Calculated properties

InAlSb2 in P-4m2, #115 | PBE | average volume per atom: 32.9 Å³/atom
Sr2MnCoO6 in P4/mmm, #123, (100) in-plane biaxial strain of -2.4%, no out-of-plane cell relaxation | MACE-MPA-0 (machine-learned potential) | E(ε) − E(0): 11.37 meV per atom | average of the two in-plane principal stresses (tension taken as positive): -6.918 GPa
SnSi5 in P3m1, #156 | PBE | ΔHf: 0.11 eV per atom
SiSe2 in P3221, #154 | MACE-MPA-0 (machine-learned potential) | average volume per atom: 26.3 Å³/atom [measured: SiSe2 (Ibam): volume = 28.25 Å³/atom (diffraction)]
monoclinic Na2CO3 | mBJ (remark: doubtful) | hole effective mass (harmonic mean over directions): 4.342 m_e
Pb2ZrTiO6 in Pmm2, #25, -2% uniaxial deformation along [001] | PBE | lattice parameter a: 4.056 Å | unit cell dimension b: 8.024 Å | c-axis lattice parameter: 4.363 Å | theoretical density: 7.595 g/cc | mean NN distance: 2.048 Å | shortest Pb–neighbor distance in the first coordination shell: 2.490 Å
In3PSb2 in Fmmm, #69 | LDA (remark: doubtful: the cell's symmetry or starting geometry may have kept it from a lower structure) | electronic density of states near the Fermi level (within about 0.4 eV): 0.566 states/eV per atom
Ge2V2Te5 in P3m1, #156 | vdW-DF-C09 | largest local spin magnetic moment μ_spin: 2.778 μB
Bi2O3 in P-3m1, #164 | revTPSS | average volume per atom: 15.4 Å³/atom [measured: Bi2O3 (P-421c): volume = 16.88 Å³/atom (diffraction)]
LiAuTe in Fddd | PBEsol+D3 | calculated band gap: 1.19 eV
TlI-type TlCl in Cmcm, #63 | PBE | average volume per atom: 33.2 Å³/atom [measured: TlCl (Pm-3m): volume = 29.68 Å³/atom (diffraction)]
ZnSiN2 in R3m, #160 | GW (G₀W₀@PBE) | calculated band gap: 1.78 eV
Mo3VS8 in Pmm2, #25, -0.5% (010) biaxial strain | PBE+D3(BJ) | lattice parameter a: 3.132 Å | unit cell dimension b: 11.88 Å | c-axis lattice parameter: 5.433 Å | theoretical density: 4.889 g/cc | mean NN distance: 2.371 Å | shortest V–neighbor distance in the first coordination shell: 2.335 Å
Hf2Si2PI in P4mm | r2SCAN | ΔHf: -0.68 eV per atom
hcp Cd, P = 4 GPa | WC | in-plane ρλ product: 12.65 10⁻¹⁶ Ω m² | out-of-plane (c-axis) ρλ product: 10.04 10⁻¹⁶ Ω m²
Au2CuSn3 in P-3m1, #164, +2% uniaxial deformation along [1-100] | PET-OMat-S (machine-learned potential) | average volume per atom: 22.5 Å³/atom